Calculated properties

When Hf2Ge [I4/mcm] is calculated with r2SCAN+rVV10, the V/N is 19.0 Å³ per atom.
When Sc4SbTe3 [P63/mmc] is calculated with r2SCAN+rVV10, the V/N is 25.3 Å³ per atom.
When Bi2Zr2O7 [Fd-3m] is calculated with DFT-r2SCAN, the V/N is 14.0 Å³ per atom.
We ran DFT-HSE06 on Ga2GeSe [I-42d] and found that its V/N is 24.0 Å³ per atom.
We ran r2SCAN+rVV10 on HfZr4N4 [C2/m] and found that its V/N is 13.2 Å³ per atom.
We ran DFT-r2SCAN on Sc5Ge4 [Pnma] and found that its V/N is 19.8 Å³ per atom.
We ran DFT-r2SCAN on ZnIn2SnP4 [I-4] and found that its V/N is 24.1 Å³ per atom.
We ran PBE0 on Zr7Ti(P2O7)8 [P-1] and found that its V/N is 14.8 Å³ per atom.
We ran DFT-r2SCAN on CaPt [Cmcm] and found that its V/N is 22.8 Å³ per atom.
When In3Te2 [R-3m] is calculated with DFT-r2SCAN, the V/N is 30.9 Å³ per atom.
We ran r2SCAN+rVV10 on BaIrAs [P213] and found that its V/N is 24.7 Å³ per atom.
We ran r2SCAN+rVV10 on KAg [R-3m] and found that its V/N is 40.7 Å³ per atom.
We ran r2SCAN+rVV10 on Zr4GeTe5 [C2/m] and found that its V/N is 27.5 Å³ per atom.
When ArEr9Ni18Al27 [P6/mmm] (non-spin-polarized) is calculated with DFT-r2SCAN, the V/N is 15.4 Å³ per atom.
When PdSi26C27 [F-43m] is calculated with r2SCANh, the V/N is 10.4 Å³ per atom.
We ran DFT-r2SCAN on Sc4SbTe4 [C2/m] and found that its V/N is 28.0 Å³ per atom.
When TaAlGe [Fdd2] is calculated with DFT-r2SCAN, the V/N is 16.0 Å³ per atom.
We ran DFT-r2SCAN on Co3Ga [P63/mmc] and found that its V/N is 11.4 Å³ per atom.
We ran DFT-HSE06 on PdAl15W8O48 [C2] and found that its V/N is 9.3 Å³ per atom.
We ran DFT-r2SCAN on Ti3Si4 [Cmcm] and found that its V/N is 14.6 Å³ per atom.
When Mg8Zn7GeSi16As32 [I-4] is calculated with HSEsol, the V/N is 22.2 Å³ per atom.
We ran DFT-r2SCAN on Co7Pt [Fm-3m] and found that its V/N is 11.6 Å³ per atom.
We ran DFT-r2SCAN on HfCu2 [I4/mmm] and found that its V/N is 14.8 Å³ per atom.
When Ba2Pt [R-3m] is calculated with r2SCAN+rVV10, the V/N is 44.4 Å³ per atom.
Experimentally, BaPt2S3 (P41212) has a volume of 23.55 Å³/atom (diffraction). We ran DFT-HSE06 on BaPt2S3 [P41212] and found that its V/N is 24.0 Å³ per atom.
When LaGeI [P-3m1] is calculated with rev-vdW-DF2, the V/N is 32.3 Å³ per atom.
When Na12Cd7In [Cm] is calculated with r2SCAN+rVV10, the V/N is 28.5 Å³ per atom.
We ran DFT-r2SCAN on Ti2Nb2GaC3 [P63/mmc] and found that its V/N is 12.4 Å³ per atom.
We ran DFT-r2SCAN on Cs8K8Pb15OsCl48 [P1] and found that its V/N is 33.3 Å³ per atom.
When Ac4Pt3Te [P63/mmc] is calculated with r2SCAN+rVV10, the V/N is 31.8 Å³ per atom.
We ran r2SCAN+rVV10 on RuSb7As24Te48 [Cm] and found that its V/N is 30.9 Å³ per atom.
In the lab, YPd2Sn (Fm-3m) shows a volume of 18.96 Å³/atom (diffraction). We ran DFT-r2SCAN on full-Heusler YPd2Sn and found that its V/N is 19.2 Å³ per atom.